formula, space group, system, theory, volume per atom [Å^3/atom], observed
hexagonal La2O3, P-3m1, -, WC, 16, La2O3 (Ia-3): volume 18.62 Å³/atom (diffraction)
Cu₂SnS₃, "Cm, No. 8", +1% strain applied along the [100] axis, SevenNet-l3i5 (machine-learned potential), 21, "unstrained Cu2SnS3 (Cc): volume 20.06 Å³/atom (293 K, diffraction)"
HfSnNbSe₆, "P3m1, No. 156", -, rev-vdW-DF2, 24, -
MnAl₂O₄ spinel, "Fd3̄m, No. 227", -, PBEsol, 10, -